Task: estimate the r²SCAN+U result for LiCoO2 (No. 227).
Answer: ΔHf -1.7 eV per atom
In experiments on LiCoO2 (R-3m), the formation enthalpy is -678.1 kJ/mol (powder, 298 K, high-temperature oxide melt drop solution calorimetry).